DFT results

Formula, Space group, System, Theory, Remark, Result, experimental value
manganese dibromide, #12, sheared by +4.5% between the [010] and [001] axes, LDA (VWN), -, largest spin moment on one atom 4.370 μB, "unstrained MnBr2 (CdI2 type, P-3m1): ordered moment 5 μB (for Mn)"
Co1 La4 Li1 O8, #65, -, r2SCAN meta-GGA, -, largest spin moment on one atom 1.760 μB, -
Mn2P2S3Se3, Cm, -1.5% biaxial strain in the (001) plane, LDA+U, -, largest spin moment on one atom 4.274 μB, "unstrained MnPS1.5Se1.5 (alloy, layered rhombohedral, MnPSe3 type, R-3): ordered moment 4.37 μB (for Mn, 15 K, neutron magnetic PDF)"
Fe2 O9 Se3, #176, -, HSEsol, not the ground state, largest spin moment on one atom 4.217 μB, -
CrNbO4, Cmmm, spins alternating (110) planes, r2SCAN meta-GGA, -, largest spin moment on one atom 2.410 μB, -
O9 Ru1 Sr3 Ti1 Zr1, #156, -1.6% uniaxial strain parallel to [0001], DFT (PBEsol), -, "largest spin moment on one atom 1.024 μB; energy relative to the unstrained cell 2.085 meV/atom; uniaxial stress, positive in tension -3.352 GPa", -
K4BiVCl12, R-3m, -, DFT (PBEsol), -, largest spin moment on one atom 0.631 μB, -
F8 Fe3 Pd1, #1, -, r2SCAN meta-GGA, -, largest spin moment on one atom 3.810 μB, -
perovskite potassium trifluoronickelate, -, +2.4% uniaxial strain parallel to [110], mBJ, -, largest spin moment on one atom 1.854 μB, "unstrained KNiF3 (perovskite, Pm-3m): ordered moment 1.9 μB (for Ni, neutron diffraction)"
Cr1 Ge1 Te3, -, atomically thin sheet, rSCAN, -, largest spin moment on one atom 3.233 μB, -
KCoMnF6, Imma, -, PBE+U, -, largest spin moment on one atom 3.880 μB, -
nickel dichloride, -, "atomically thin sheet, in-plane ε_xx = ε_yy = +1.2%", DFT (PBE), -, "largest spin moment on one atom 1.464 μB; energy relative to the unstrained cell 2.026 meV/atom; mean in-plane stress, positive in tension 0.760 N/m", -